1. rhombohedral Co2NiRu2Si10 (R3m, rhombohedral): r2SCAN formation energy from the elements -0.36 eV/atom
2. tetragonal ordered Rb1.5K1.5CuO (P-4m2, tetragonal): SevenNet-0 (machine-learned potential) formation energy from the elements -0.38 eV/atom
3. trigonal ordered Sc0.5Al0.5N (P3m1, trigonal): RPBE formation energy from the elements -1.47 eV/atom
4. monoclinic ordered Ta0.5Nb0.5WAs4 (Cm, monoclinic): PBE (remark: doubtful: it includes the strain energy of another functional's geometry) formation energy from the elements -0.25 eV/atom
5. C49 titanium disilicide: vdW-DF formation energy from the elements -0.38 eV/atom; vs measured: TiSi2 (orthorhombic, Fddd): formation enthalpy = -42.9 kcal/mol, or -0.62 eV/atom
6. tetragonal CuFGeP (P4/mmm, tetragonal): PBEsol formation energy from the elements -0.54 eV/atom
7. trigonal HfSSe (P-3m1, trigonal), P-3m1 ordering, 12% unlike pairs: PBE+D3(BJ) formation energy from the elements -1.51 eV/atom
8. orthorhombic ordered PbS0.375Se0.625 (Pmmm, orthorhombic): PBEsol formation energy from the elements -0.53 eV/atom
9. tetragonal Ba3O6Y2 (I4/mmm, tetragonal): MACE-MPA-0 (machine-learned potential) formation energy from the elements -3.08 eV/atom
10. tetragonal As2OSr4 (I4/mmm, tetragonal): PBE formation energy from the elements -1.61 eV/atom
11. AlB2-type hafnium diboride (P6/mmm, hexagonal): PET-MAD-S 1.6 (machine-learned potential) formation energy from the elements -1.08 eV/atom; vs measured: formation enthalpy = -80 kcal/mol, or -1.16 eV/atom (298 K)
12. rhombohedral AgCu3Nb2 (R-3m, rhombohedral): PET-OMat-S (machine-learned potential) formation energy from the elements 0.24 eV/atom
13. hexagonal ordered Sn0.5Ge0.5 (P63mc, hexagonal): PBE formation energy from the elements 0.04 eV/atom
14. trigonal C3Ge2Si4Ta (P3m1, trigonal): optB86b-vdW (remark: doubtful: it includes the strain energy of another functional's geometry) formation energy from the elements 0.09 eV/atom
15. Ta2VN3 (P-6): TPSS (remark: doubtful: it includes the strain energy of another functional's geometry) formation energy from the elements -1.09 eV/atom
16. rhombohedral GeN8Si4Zr (R3m, rhombohedral): PET-MAD-S 1.6 (machine-learned potential) formation energy from the elements -0.86 eV/atom
17. LaAg (Pm-3m): vdW-DF-C09 formation energy from the elements -0.16 eV/atom
18. Ba2TiNbO6 (P4/mmm): PBEsol formation energy from the elements -3.11 eV/atom
19. cubic KZn2 (Fd-3m, cubic): PBE formation energy from the elements 0.11 eV/atom
20. monoclinic As2In7P4Sb (Cm, monoclinic): PBE+D3(BJ) formation energy from the elements -0.15 eV/atom
21. NbW2MoS8 (Pmm2): TPSS (remark: doubtful: it includes the strain energy of another functional's geometry) formation energy from the elements -0.85 eV/atom
22. hexagonal N2NbTi (P-6m2, hexagonal): PBEsol formation energy from the elements -1.50 eV/atom
23. cubic CuZr (Pm-3m, cubic): PBE (remark: doubtful: it includes the strain energy of another functional's geometry) formation energy from the elements -0.11 eV/atom
24. monoclinic P3ReTaW (Cm, monoclinic): PET-OMAD-S (machine-learned potential) formation energy from the elements -0.58 eV/atom
25. rock salt boron nitride: PET-OMAD-S (machine-learned potential) (remark: doubtful: it includes the strain energy of another functional's geometry) formation energy from the elements 0.30 eV/atom; vs measured: BN (P63/mmc): formation enthalpy = -250.7 kJ/mol (powder, 298.15 K, fluorine bomb calorimetry)
26. hexagonal AsKSn (P63/mmc, hexagonal): r2SCAN (remark: doubtful: it includes the strain energy of another functional's geometry) formation energy from the elements -0.23 eV/atom
27. tetragonal In2Na (I4/mmm, tetragonal): PW91 formation energy from the elements -0.14 eV/atom
28. monoclinic ordered Ga1.5In1.5N2As (Cm, monoclinic): PET-OMat-S (machine-learned potential) formation energy from the elements -0.08 eV/atom
29. orthorhombic Al3AsBiP (Imm2, orthorhombic): LDA formation energy from the elements -0.31 eV/atom
30. hexagonal ordered In0.5Ga0.5S (P-6m2, hexagonal): RPBE+D3 (remark: doubtful: it includes the strain energy of another functional's geometry) formation energy from the elements -0.65 eV/atom
31. trigonal Ge2In2Te5 (P-3m1, trigonal): MS2 (remark: doubtful: it includes the strain energy of another functional's geometry) formation energy from the elements -0.17 eV/atom
32. PbSrZr2O6 (Fm-3m): PBEsol formation energy from the elements -3.04 eV/atom